DFT results

* Pb4CdSe5 (I4/m): HSE06 volume 28 Å³/atom
* RaSnCl5F (Cm): HSE06+BSE binding energy of the lowest direct exciton 1.272 eV, energy of the lowest bright exciton 3.193 eV, refractive index at 589 nm with excitons 1.891
* MgTi2O4 (Fd-3m), biaxial ε∥ = +3%, (110) plane: GFN1-xTB (tight binding) (remark: without LO-TO splitting) top optical phonon 531 cm-1
* Ta5Co (P2/m): r2SCAN lattice constant a 4.513 Å, lattice constant b 4.496 Å, lattice constant c 5.466 Å, density 15.84 g/cm³, mean distance to the nearest neighbour 2.754 Å, mean distance from Co to its 8 nearest neighbours 2.758 Å
* Sr2FeO2F2 (I4/mmm): PET-OMat-S (machine-learned potential) volume 15 Å³/atom
* HfMo2N2 (Immm), same cell size and shape as HfTi2N2: PBEsol+DMFT largest lasting moment of a d shell in the paramagnet 0.076 μB, largest instantaneous moment of a d shell 1.738 μB, mass enhancement of the quasiparticles 1.110
* Hf3Ru6InGa2 (Immm): HSE06 calculated band gap 0.0 eV
* D03 Fe3Ge, -2.4% axial strain in the [111] direction: r2SCAN net moment 1.8 μB/atom; vs measured: unstrained Fe3Ge (Fm-3m): saturation moment per atom 1.323 μB (saturation magnetisation)
* rocksalt TaC, +4.5% axial strain in the [110] direction: r2SCAN density of states within about 0.2 eV of the Fermi level 0.308 states/eV per atom, mean Fermi velocity 9.659 10⁵ m/s, Drude plasma energy (mean over directions) 8.298 eV, resistivity times mean free path, ρλ (mean over directions) 7.083 10⁻¹⁶ Ω m², uniaxial stress, positive in tension 20.41 GPa; vs measured: unstrained TaC (Fm-3m): plasma energy 7.9 eV (fit to optical phase data)
* CaAl2Se4 (I-4): SOGGA (remark: doubtful: it relaxed to a cell whose proportions differ from the given one's by over 8%) energy of formation -1.1 eV/atom
* MgMn2Hg2Te5 (Imm2): PBEsol (remark: not the ground state) net moment 1.0 μB/atom
* Ca2La4PdPt5 (I4/mmm): r2SCAN+SOC (remark: doubtful: it includes the strain energy of another functional's geometry) energy of formation -1.0 eV/atom
* Cu7Sn (Fm-3m): GFN1-xTB (tight binding) bulk modulus 100 GPa
* ordered Ga0.25Al0.75N (R-3m), -1.5% axial strain in the [1-100] direction: PET-OMat-S (machine-learned potential) volume 9 Å³/atom
* TiZnRhGa (I-4m2): PET-OMAD-S (machine-learned potential) volume 14 Å³/atom
* zincblende GaSb, under +0.75% shear between [110] and [001]: PBE0 calculated smallest direct gap 1.336 eV; vs measured: unstrained GaSb (zinc blende, F-43m): band gap 0.81 eV (0 K, temperature-dependent photoluminescence)
* HfPtS3Te (P3m1): rVV10 energy of formation -0.8 eV/atom
* Ag2HgSiSe3Te (Cm), +1.5% biaxial strain in the (001) plane: LDA volume 26 Å³/atom
* BaCu2TiTe3Se (P1): PBEsol (remark: doubtful) mean electronic relative permittivity 11.43, long-wavelength refractive index (mean over directions) 3.381
* Y2TiInN (P4/mmm), same cell size and shape as Y2HfInN: HSE06 net moment 0.4 μB/atom
* ordered Ga0.25Al0.75P0.5Sb0.5 (P-4m2), +1% axial strain in the [001] direction: PET-OMat-S (machine-learned potential) volume 25 Å³/atom
* FrLiMgTeSe (C222_1): PBEsol mean electron mass 0.19 m_e
* TlGa3Al2As6 (P3m1), same cell size and shape as TlGa3Al2P6: HISS calculated band gap 1.2 eV
* ordered Al2Sn0.5Si0.5Te (I-4): r2SCAN hole mass (harmonic mean over directions) 0.244 m_e
* ZrTi5N6 (P-3m1): r2SCAN energy of formation -1.9 eV/atom
* Ge3Si2C (P3m1), (10-10) plane strained biaxially by +1%, remaining dimensions unchanged: GFN1-xTB (tight binding) lowest optical phonon at the zone centre (negative if imaginary) 58.37 cm⁻¹
* Cu2PSe4 (I-42m): PBEsol (remark: without LO-TO splitting) top optical phonon 379 cm-1
* CuAl2PS2 (I-4m2): HSE06 mean electron mass 0.40 m_e
* Zr6PdIn (Pm-3): HSE12 calculated band gap 0.0 eV
* ordered HfCl2I1.5Br0.5 (P1): r2SCAN+D3(BJ) volume 34 Å³/atom
* AgSbS3 (Cmcm): MACE-MPA-0 (machine-learned potential) volume 23 Å³/atom
* TiCuAl (Immm): r2SCAN calculated band gap 0.0 eV